DFT results

## ScCd4 in I4/m, tetragonal, -3% strain along [001], no Poisson relaxation
GGA-PBEsol results
computed band gap: 0.00 eV

## LaYAl2O6 in Imm2
DFT-LDA results
computed band gap: 4.07 eV

## ordered Mg0.5Zn0.5SnO3 in R3, rhombohedral, biaxially strained by +2% in the (0001) plane
HSE06@PBE results
computed band gap: 3.50 eV

## SnCd2SeTe2 in P-3m1, trigonal, using the SnGe2SeTe2 cell parameters
TPSS results
computed band gap: 0.00 eV

## cuprite-type Ag2O in Pn-3m
HSE06@PBE results
computed band gap: 1.22 eV
measured: band gap = 1.2 eV (300 K)

## In5GaAs6 in Cm, +2.4% biaxial strain in the (001) plane
HSE results
remark: doubtful: the gap is so narrow that the bands may be crossed or inverted
computed band gap: 0.10 eV

## CdGeAs2 in Amm2, orthorhombic
r²SCAN results
computed band gap: 0.00 eV
measured: CdGeAs2 (chalcopyrite, I-42d): band gap = 0.53 eV (298 K)

## ThPb in Pm-3m
r2SCAN+SOC results
computed band gap: 0.00 eV

## ordered CaHf0.5Zr0.5S3 in R3, rhombohedral, at 8 GPa
mBJ results
computed band gap: 2.20 eV

## LiBiI4 in C2/m, monoclinic
PBE+D3(BJ) results
computed band gap: 1.96 eV

## NaNbO3 in R3m, rhombohedral
GGA-PBEsol results
computed band gap: 2.39 eV
measured: NaNbO3 (Pbcm): optical gap = 3.5 eV (at an unstated temperature, by electron energy-loss spectroscopy, on a polycrystal)

## Li2ZrF6 in P-31m, trigonal
SCAN results
computed band gap: 7.63 eV

## HgInGaTe4 in I-4, +2.25% biaxial strain in the (001) plane, other dimensions held
HSE06@PBE results
computed band gap: 1.10 eV

## MnZnTe2 in R3m
DFT-LDA results
remark: not the ground state
computed band gap: 0.00 eV
measured: MnZnTe2 (alloy, F-43m): optical gap = 2.0 eV (UV-vis-NIR absorption edge)

## zinc-blende CdSe in F-43m, -0.75% biaxial strain in the (111) plane
GGA-PBEsol results
computed band gap: 0.47 eV
measured: unstrained CdSe (zincblende, F-43m): band gap = 1.67 eV

## Pt5TlSi in P4/mmm, tetragonal
PBE+rVV10L results
computed band gap: 0.00 eV

## BaSrTi2O6 in I4mm
HSE results
computed band gap: 3.24 eV
measured: Ba0.5Sr0.5TiO3 (alloy, Pm-3m): optical gap = 3.2 eV (film, spin-coated at 8000 rpm on Si, annealed at 850 C, Tauc plot from reflectance)

## Mg2CdZn3O6 in Cm, monoclinic
PBE0@PBE results
computed band gap: 3.58 eV

## cuprite-type Au2O
DFT-LDA results
remark: doubtful: the gap is so narrow that the bands may be crossed or inverted
computed band gap: 0.04 eV

## brookite TiO2
GGA-PBEsol results
computed band gap: 2.29 eV
measured: band gap = 3.1 eV (brookite)

## IrNbS in Pmn2_1, orthorhombic, using the IrSbS cell parameters
GGA-PBE results
computed band gap: 0.50 eV

## wurtzite BP in P63mc
GGA-PBE results
computed band gap: 1.08 eV
measured: BP (F-43m): band gap = 2.2 eV (powder, optical spectroscopy)

## ZrPtS4 in P2/m, monoclinic
PBE+D3(BJ) results
computed band gap: 0.58 eV

## paraguanajuatite (Bi2Se3)
GW (G₀W₀@PBEsol) results
computed band gap: 0.41 eV
measured: band gap = 0.3 eV (298 K)

## LiAlSn2P4 in I-4, tetragonal, at 1.5 GPa
GGA-PBE results
computed band gap: 1.19 eV

## Ge2Cr2O5 in P-3m1, trigonal
PBE+U results
computed band gap: 0.00 eV

## Pb2SSe in Pmm2, -0.5% uniaxial strain along [010]
WC results
remark: doubtful
computed band gap: 0.24 eV
measured: unstrained PbS0.5Se0.5 (alloy, Fm-3m): band gap = 0.33 eV (300 K)

## KBaSnNbO6 in F-43m, cubic
GGA-PBEsol results
computed band gap: 3.19 eV

## NaYZr2O6 in Fm-3m, cubic
optB88-vdW results
computed band gap: 2.40 eV

## YSc2AlN4 in P2/m, monoclinic
r2SCANh results
computed band gap: 1.26 eV

## HfPtSe4 in P2/m, monoclinic, at 8 GPa
PBE+D3(BJ) results
computed band gap: 0.00 eV

## VNCl in Cmmm, orthorhombic, at 6 GPa
HSE results
computed band gap: 0.00 eV